Computed values

Calculations on the (010) face of orthorhombic aluminum niobate (AlNbO₄) [Pbcn] (5.6 Å thick film) with PBEsol yield a valence band maximum below the vacuum level of 7.45 eV.
Calculations on the (101) face of tetragonal KInTe₂ [I4/mcm] (11.1 Å thick film) with HSE06 yield a valence band maximum below the vacuum level of 5.23 eV.
Calculations on the (11-20) face of trigonal SnGe₂SeTe₂ [P3m1] (8.4 Å thick film) with r2SCAN yield a valence band maximum below the vacuum level of 4.99 eV.
With LDA, we obtain for a free-standing 2D crystal of 14H-cadmium iodide (1-layer slab) a valence band maximum below the vacuum level of 6.47 eV.
With PW91, we obtain for the (001) surface of GeSiO4 [P-421m] (11.1 Å film) a valence band maximum below the vacuum level of 6.34 eV.
Calculations on the (11-20) face of rhombohedral barium carbonate (BaCO₃) [R3m] (8.1 Å thick film) with PBE yield a valence band maximum below the vacuum level of 5.01 eV.
With HSE03, we obtain for a free-standing 2D crystal of trigonal MoSSe [P-3m1] (1-layer slab) (remark: doubtful) a valence band maximum below the vacuum level of 5.59 eV.
With LAK, we obtain for the (11-20) face of trigonal Ag₂LiCl₂Br [P3m1] (5.8 Å thick film) a valence band maximum below the vacuum level of 6.67 eV.
With PBE, we obtain for a free-standing 2D crystal of GeSb₂SeTe₃ (remark: doubtful) a valence band maximum below the vacuum level of 5.04 eV.
When BiOBr (P4/nmm) is measured, the ionisation energy is 5.94 eV (as-prepared powder, UPS). Calculations on a sheet of tetragonal BiOBr [P4/nmm] (2 layers) with r2SCAN+D3(BJ) yield a valence band maximum below the vacuum level of 7.44 eV.
Calculations on the (010) surface of KHS [P21/m] (7.3 Å film) with PBE yield a valence band maximum below the vacuum level of 4.75 eV.
Calculations on the (110) face of cubic boron phosphide (16.1 Å thick film) with vdW-DF-C09 yield a valence band maximum below the vacuum level of 5.46 eV.
Calculations on a substitutional antimony impurity in a sheet of phosphorus (P) (sublattice concentration 1/32) with r2SCAN+rVV10 (remark: doubtful) yield a valence band maximum below the vacuum level of 6.37 eV.
With r2SCAN+D3(BJ)-ATM, we obtain for the (010) face of monoclinic copper germanium sulfide [Cc] (17.0 Å thick film) a valence band maximum below the vacuum level of 5.14 eV.
With PBEsol, we obtain for the (001) face of monoclinic TiGe₂O₆ [C2] (5.8 Å thick film) a valence band maximum below the vacuum level of 7.30 eV.
As measured, SiO2 (amorphous) has an ionisation energy of 9.4 eV. Calculations on the (100) face of low cristobalite (silica) (7.6 Å thick film) with PBEsol yield a valence band maximum below the vacuum level of 8.04 eV.
With LDA, we obtain for the (010) face of beta-silver telluride [P2₁/c] (4.4 Å thick film) a valence band maximum below the vacuum level of 4.46 eV.
With HSE06@PBE, we obtain for a free-standing 2D crystal of trigonal CaH₂O₂ [P-3m1] (2-layer slab) a valence band maximum below the vacuum level of 6.25 eV.
Calculations on the (10-10) face of trigonal ordered In₀.₅Ga₀.₅AlO₃ [P-3m1] (11.0 Å thick film) with PBE yield a valence band maximum below the vacuum level of 5.88 eV.
Calculations on the (100) face of orthorhombic CdHgZnTe₃ [Imm2] (6.7 Å thick film) with RPBE yield a valence band maximum below the vacuum level of 4.94 eV.
As measured, SnO2 (rutile, P42/mnm) has an ionisation energy of 8.5 eV. Calculations on the (100) face of rutile tin dioxide (11.9 Å thick film) with PBEsol yield a valence band maximum below the vacuum level of 8.07 eV.
Calculations on a free-standing 2D crystal of scandium(III) telluride (Sc₂Te₃) with PBEsol yield a valence band maximum below the vacuum level of 5.36 eV.
With PBE+D4, we obtain for the (11-20) surface of InGaPAs [P3m1] (6.1 Å film) a valence band maximum below the vacuum level of 5.27 eV.
With PBE, we obtain for the (10-10) surface of InScO3 [P63/mmc] (6.0 Å film) a valence band maximum below the vacuum level of 6.03 eV.
With PBE, we obtain for the (001) surface of beta-TaNO [P21/c] (10.3 Å film) a valence band maximum below the vacuum level of 6.92 eV.
Calculations on the (11-20) face of trigonal Ga₂NAs [P3m1] (5.4 Å thick film) with PW91 yield a valence band maximum below the vacuum level of 5.01 eV.
Calculations on the (11-20) face of trigonal magnesium germanium nitride (MgGeN₂) [P3m1] (8.0 Å thick film) with PBE+D3 yield a valence band maximum below the vacuum level of 4.88 eV.
With HSE06@PBE, we obtain for the (010) surface of AlTaO4 [Pbcn] (16.9 Å film) a valence band maximum below the vacuum level of 8.33 eV.
With HSE06@PBE, we obtain for the (100) face of tetragonal PbSbO₂Br [I4mm] (7.9 Å thick film) a valence band maximum below the vacuum level of 6.23 eV.
Calculations on the (110) face of cubic diamond (carbon) (film thickness: 3.8 Å, termination: H) with RPBE yield a valence band maximum below the vacuum level of 3.94 eV.
With HSEsol, we obtain for a sheet of WSSe [P-3m1] (1 layer) (remark: doubtful) a valence band maximum below the vacuum level of 6.26 eV.
With PBE+D3(BJ), we obtain for the (110) face of tetragonal Rb₄HCl₃ [P4/mmm] (6.5 Å thick film) a valence band maximum below the vacuum level of 3.98 eV.